Computed values

With DFT-PBEsol, we obtain for Ti3W (space group Cmcm) a volume per atom of 16.0 A^3/atom.

With PBEsol+DMFT, we obtain for RhPTe (space group P2_13) a largest screened d-shell local moment in the paramagnetic phase of 0.000 μ_B and a maximum instantaneous local moment of a d shell of 1.166 μ_B.

Calculations on CaCuF6 (space group R-3) (-0.8% equibiaxial strain in (0001)) with WC yield a spin polarization near EF of 99.90 % and a max. atomic spin moment ms of 0.469 μ_B.

With PET-MAD-S 1.6 (machine-learned potential), we obtain for B3 BeS (-1% equibiaxial strain in (110)) a volume per atom of 14.2 A^3/atom.

Calculations on Ti6HfAl (space group P-6m2) with DFT-HSE06 yield an average DOS within approximately ±0.2 eV of the Fermi level of 0.569 states/eV per atom.

Calculations on Mo3W2Al (space group P4/mmm) with r2SCAN+SOC yield a calculated electronic band gap of 0.00 eV.

Calculations on Mg3CdZn2S6 (space group P3m1) with DFT-r2SCAN yield a volume per atom of 22.1 A^3/atom.

Calculations on Sr2CoO3 (space group Immm) with DFT-PBEsol yield a polycrystalline longitudinal sound velocity of 5.822 km s⁻¹, a polycrystalline shear wave velocity of 3.316 km s⁻¹ and a Debye temperature from elastic wave velocities of 457.3 K.

With DFT-r2SCAN, we obtain for Cu2NiSiS4 (space group I-42m) (remark: not the ground state) an average DOS within approximately ±0.2 eV of the Fermi level of 0.488 states/eV per atom, a spin polarization near EF of -47.94 % and a max. atomic spin moment ms of 1.140 μ_B.

Calculations on MgBeSi2As4 (space group I-4) with PET-OMAD-S (machine-learned potential) yield a bulk modulus K of 69 GPa.

With revM11, we obtain for Mg2CdO3 (space group P-3m1) (+0.8% equibiaxial strain in (10-10)) a calculated electronic band gap of 9.36 eV.

Calculations on In3Ga2AlP6 (space group C222) with DFT-r2SCAN yield an electron effective mass m* of 0.14 m₀.

With DFT-HSE06, we obtain for ordered Cs1.5Rb0.5AuP (space group Pm) a hole conductivity effective mass (directional harmonic mean) of 0.987 m₀.

With MACE-MPA-0 (machine-learned potential), we obtain for BaCrF6 (space group R-3m) (-1% equibiaxial strain in (0001)) a min. optical phonon freq. at Γ (imag. as negative) of 39.36 cm⁻¹.

Calculations on MgTlO6I (space group P312) (under 12 GPa pressure) with MACE-MPA-0 (machine-learned potential) yield a volume per atom of 11.7 A^3/atom.

With DFT-PBEsol, we obtain for ordered Ba2Sn0.5Si0.5Te4 (space group Pm) a min. optical phonon freq. at Γ (imag. as negative) of -26.74 cm⁻¹.

Calculations on ordered Nb2Te0.75S0.25 (space group I4mm) with r2SCAN+rVV10+SOC yield a formation energy from the elements of -0.46 eV/atom.

Calculations on Ca2La4Pb2ON (space group I4/mmm) with DFT (LDA) yield an average DOS within approximately ±0.2 eV of the Fermi level of 0.691 states/eV per atom.

Calculations on hcp Fe (space group P63/mmc) (+2.25% shear strain between [0001] and [1-100]) with DFT-r2SCAN yield a nearest-neighbor distance averaged over all atoms of 2.356 angstrom, a min. Fe–1NN distance of 2.356 angstrom and a maximum distance from Fe to its first-shell neighbors of 2.434 angstrom.

With MACE-MPA-0 (machine-learned potential), we obtain for Cu2ZnSiS2Se2 (space group C2) (remark: without LO-TO splitting) a maximum zone-center phonon frequency (no LO-TO splitting) of 435 cm⁻¹.

With DFT-PBEsol, we obtain for ordered In0.25Ga0.75P0.75As0.25 (space group Amm2) (-1% [001] uniaxial strain) a strain energy of 0.546 meV atom⁻¹ and a uniaxial stress σ (positive in tension) of -0.786 GPa.

With r2SCAN+rVV10, we obtain for Ru2PtPd (space group P4/mmm) (remark: doubtful: it includes the strain energy of another functional's geometry) a formation energy from the elements of 0.19 eV/atom.

Calculations on La2NiZnC (space group P4/mmm) with DFT-r2SCAN yield a volume per atom of 21.1 A^3/atom.

With DFT-PBEsol, we obtain for NbTa2Mo5 (space group I4/mmm) an average DOS within approximately ±0.2 eV of the Fermi level of 0.498 states/eV per atom.

Calculations on ordered In0.25Al0.75Sb0.5P0.5 (space group P3m1) with DFT-PBEsol yield a formation energy from the elements of -0.22 eV/atom.

With HISS, we obtain for YAu2Si2 (space group I4/mmm) (lattice fixed to that of YCu2Si2) an average DOS within approximately ±0.2 eV of the Fermi level of 0.144 states/eV per atom.

With HSE03, we obtain for MgSeS (space group Cm) a ΔE_mix vs. R-3m MgSe2 and R-3m MgS2 of 22.13 meV atom⁻¹.

In the lab, GaSe (P63/mmc) shows a highest zone-centre phonon of 306.4 cm⁻¹ (hexagonal layered (beta), single crystal, Raman scattering). With HSE06+D3, we obtain for beta-GaSe (remark: without LO-TO splitting) a maximum zone-center phonon frequency (no LO-TO splitting) of 311 cm⁻¹.

Calculations on Ga6P3As2Sb (space group P-4m2) with GFN1-xTB (tight binding) yield an arithmetic mean of the Voigt and Reuss shear moduli of 31.14 GPa, a VRH-averaged elastic modulus E of 80.20 GPa, a stiffness matrix element C11 of 109.9 GPa, a stiffness matrix element C12 of 31.74 GPa, a stiffness matrix element C13 of 47.47 GPa and a stiffness matrix element C33 of 93.20 GPa.

With DFT-PBEsol, we obtain for Cd6ZnS7 (space group R3m) a formation energy from the elements of -0.66 eV/atom.

Calculations on YAlH6 (space group R-3m) with DFT-HSE06 (remark: doubtful: it includes the strain energy of another functional's geometry) yield a formation energy from the elements of -0.17 eV/atom.

Calculations on Y3Te2Se (space group P-3m1) with DFT-r2SCAN yield an average DOS within approximately ±0.2 eV of the Fermi level of 0.626 states/eV per atom.